Task: estimate the LDA result for I substituting for Te in PtTe2 in P-3m1 (1 in 18) (remark: doubtful: it includes the strain energy of another functional's geometry).
Answer: energy of substitution 0.01 eV

Q: What does LDA give for Vac_Te^0 in tetragonal tin ditelluride in I4_1/amd (tellurium-rich, 24 atoms/cell)?
A: The E_f is 0.41 eV.

Q: What does GGA-PBE give for Al_Co^0 in cubic AlCoMn2 in F-43m (vs. pure elements, 32 atoms/cell) (remark: doubtful: it includes the strain energy of another functional's geometry)?
A: The E_f is 0.26 eV.

Task: estimate the HSE06 result for SnGe2SeTe2 in P3m1.
Answer: calculated lowest direct bandgap 0.470 eV

Task: estimate the r²SCAN result for a two-dimensional structure of tantalum(IV) telluride (remark: doubtful).
Answer: density of electronic states g(E) within roughly 0.4 eV on either side of the Fermi level 0.700 states/eV per atom

Q: What does GGA-PBEsol give for Vac_Hf^0 in tetragonal Co2HfSi2 in I4/mmm (supercell of 25 atoms)?
A: The average outward displacement of the defect's nearest neighbors is 0.000 Å and the largest displacement of a host atom is 0.075 Å.

Task: estimate the RPBE result for N substituting for O (site 1 of 4) in ScAlTa2O8 in Imm2 (1 in 24).
Answer: total magnetization of the cell 1 μB and largest single-site spin moment (m_max) 0.595 μB

Q: What does GGA-PBE give for Ni4GeSi in Pmn21 (remark: doubtful: it includes the strain energy of another functional's geometry)?
A: The formation enthalpy is -0.36 eV per atom.

Q: What does GGA-PBEsol give for orthorhombic ordered Hf0.5Ti0.5Si(100) in Pmn2_1 (t_film = 7.4 Å)?
A: The average nearest-neighbor distance ⟨dNN⟩ is 2.478 Å, the geometric slab thickness excluding atomic radii is 5.706 Å and the shortest interatomic distance d_min is 2.373 Å.

Task: estimate the GGA-PBEsol result for GeSi3 in Pmn21 (under +1.5% of biaxial strain in the (001) plane).
Answer: calculated width of the largest electronic gap close to EF 0.226 eV and calculated E_LUMO − E_HOMO 0.226 eV

Task: estimate the GGA-PBE result for orthorhombic CoFe3Ni2 in Pmmm.
Answer: a 2.523 Å, b lattice parameter 3.539 Å and cell parameter along the c axis 7.621 Å

Q: What does r2SCAN+rVV10 give for hexagonal PbTi3(0001) in P6_3/mmc (t_film = 9.5 Å)?
A: The density of electronic states g(E) within roughly 0.2 eV on either side of the Fermi level is 1.429 states/eV per atom.

Q: What does GGA-PBEsol give for Ge_Ga (next to 4 Bi) in trigonal Bi2Ga2InSb in P3m1 (1 of 8 replaced)?
A: The density of electronic states g(E) within roughly 0.4 eV on either side of the Fermi level is 0.153 states/eV per atom.

Task: estimate the GGA-PBEsol result for orthorhombic Fe2PdPt in Cmmm.
Answer: incompressibility 215 GPa

Task: estimate the HSE06@PBE result for the (11-20) surface of ZnSiN2 in R3m (7.6 Å film).
Answer: calculated band gap 2.49 eV

Q: What does HSE06@PBE give for trigonal lithium gallium disulfide(10-10) in P-3m1 (t_film = 9.2 Å)?
A: The VBM depth below vacuum is 6.83 eV.

Q: What does PBE0@PBE give for rhombohedral ordered ZnSe0.5Te0.5 in R3m?
A: The calculated width of the largest electronic gap close to EF is 2.254 eV and the calculated E_LUMO − E_HOMO is 2.254 eV.
Experiment gives ZnSe0.5Te0.5 (alloy, F-43m) a band gap of 2.3 eV.

Q: What does mBJ give for monoclinic ordered Ge0.5Si0.5O2 in P2_1?
A: The conduction-band effective mass is 0.77 m_e.

Q: What does r²SCAN give for Ge_C in a sheet of carbon (1 of 32 replaced)?
A: The electron affinity is 4.25 eV.

Task: estimate the SevenNet-0 (machine-learned potential) result for monoclinic AgKNa2O6Ti2 in C2.
Answer: max. Γ phonon freq. (computed cell) 731.3 1/cm

Task: estimate the PET-MAD-S 1.6 (machine-learned potential) result for elemental rhodium.
Answer: volume per atom 13.8 A^3/atom
In experiments on it, the volume is 13.75 Å³/atom (diffraction).

Q: What does GGA-PBE give for Vac_P^0 (next to 4 In) in triclinic AlAs3In5P2Sb in P1 (vs. pure elements, 36 atoms/cell) (remark: doubtful)?
A: The E_f is 2.05 eV.

Task: estimate the HSE06@PBE result for a neutral Al-on-In antisite in MgInAlO4 in Imma (28-atom cell).
Answer: calculated width of the largest electronic gap close to EF 4.462 eV and calculated E_LUMO − E_HOMO 4.462 eV

Q: What does optB88-vdW give for rhombohedral Bi2MnTe4 in R-3m?
A: The volume per atom is 33.1 A^3/atom.
Experimentally, it has a volume of 31.69 Å³/atom (diffraction).